At the r2SCAN level, ScInAl₂N₄ (P4̄m2, no. 115) shows a calculated band-gap energy of 2.4 eV.
Measurements on unstrained Ba3In2O6 (tetragonal, I4/mmm) find a band gap of 2.8 eV (powder). At the BEEF-vdW level, Ba₃In₂O₆ (I4/mmm, no. 139) ((110)-plane biaxial strain: +1%) shows a calculated band-gap energy of 0.9 eV.
At the PBEsol level, Bi₂O₂Se (I4/mmm, no. 139) (pressurized to 2.5 GPa) shows a calculated band-gap energy of 0.5 eV.
At the r2SCAN+rVV10 level, TaPd (P4/mmm, no. 123) shows a calculated band-gap energy of 0.0 eV.
At the HSE06 level, Sr₂SnS₃ (C2/c, no. 15) shows a calculated band-gap energy of 2.6 eV.
According to GW (G0W0 from r2SCAN), K₂Ba₂GaBO₆ (Cm, no. 8) has a calculated band-gap energy of 4.6 eV.
According to HISS+SOC, Ta₃WMo₂ (P4/mmm, no. 123) has a calculated band-gap energy of 0.0 eV.
At the PBEsol level, SnSi₇ (Pmm2, no. 25) shows a calculated band-gap energy of 0.2 eV.
At the HSE06 level, In₃NAs₂ (P3m1, no. 156) (fixed In₃NP₂ cell) shows a calculated band-gap energy of 0.0 eV.
According to PBEsol+D3(BJ), SrPbS₂O₈ (P3̄m1, no. 164) (fixed SrCaS₂O₈ cell) has a calculated band-gap energy of 4.3 eV.
According to PBEsol, Ni2AuGa (P4/mmm) (+1.2% biaxial strain in the (001) plane) has a calculated band-gap energy of 0.0 eV.
At the HSE06 level, Al2BPAs2 (P3m1) (at 6 GPa) shows a calculated band-gap energy of 1.3 eV.
At the PBEsol level, Ti2TaMoNb2C6 (C2) (-1% biaxial strain in the (001) plane) shows a calculated band-gap energy of 0.0 eV.
At the TPSS level, CdHgSe2 (I-42d) shows a calculated band-gap energy of 0.0 eV.
At the HSE06 level, CsKBe₂Br₆ (Cm, no. 8) shows a calculated band-gap energy of 5.5 eV.
In experiments on unstrained AlN (zincblende, F-43m), the band gap is 5.34 eV. According to GW (G0W0 from PBE), 3C-AlN ((001)-plane biaxial strain: +1%) has a calculated band-gap energy of 4.5 eV.
At the HSEsol level, CuCNSe (R3m, no. 160) (fixed CuCNS cell) shows a calculated band-gap energy of 2.7 eV.
According to HSE06, TiAs (P63/mmc) (at 5 GPa) has a calculated band-gap energy of 0.0 eV.
According to PBEsol, Ni6TaSb (Cmmm) has a calculated band-gap energy of 0.0 eV.
At the HSE06 level, GaVO₄ (I4₁/a, no. 88) (remark: doubtful: it relaxed to a cell whose proportions differ from the given one's by over 8%) shows a calculated band-gap energy of 4.1 eV.
According to DD-PBE0, NaGaIn₂F₆ (R3̄m, no. 166) has a calculated band-gap energy of 5.1 eV.
According to HSE06, Sc₄In₃N₇ (R3m, no. 160) (ε_[0001] = -1.5%, uniaxial) has a calculated band-gap energy of 1.9 eV.
At the DD-r2SCANH level, AlNbO₄ (F4̄3m, no. 216) shows a calculated band-gap energy of 9.3 eV.
According to HSE03, MoNiGa (P6̄2m, no. 189) has a calculated band-gap energy of 0.0 eV.
At the LDA level, Al₄P₂AsSb (R3m, no. 160) ((0001)-plane biaxial strain: +1.5%) shows a calculated band-gap energy of 0.4 eV.
According to RS-DDH, AlSnTe₃ (P3̄1m, no. 162) ((0001)-plane biaxial strain: +1%) has a calculated band-gap energy of 0.8 eV.
At the HSE06 level, LuSc2AlO6 (R3) shows a calculated band-gap energy of 6.3 eV.
At the HSE06 level, In2Ga3Al2P7 (R3m) shows a calculated band-gap energy of 1.8 eV.
According to HSE06+D3(BJ), PtTiTe₃S (P3m1, no. 156) (fixed PtPdTe₃S cell) has a calculated band-gap energy of 0.0 eV.
According to HSE06, InGa₂AlSb₂As₂ (Cm, no. 8) (ε_[001] = -1%, uniaxial) has a calculated band-gap energy of 0.9 eV.
According to OFR2, InGa₂N₂As (P3m1, no. 156) (pressurized to 5 GPa) has a calculated band-gap energy of 0.0 eV.
According to PBEsol, Cs2BiOF5 (I4mm) (on the lattice of Cs2VOF5) has a calculated band-gap energy of 1.7 eV.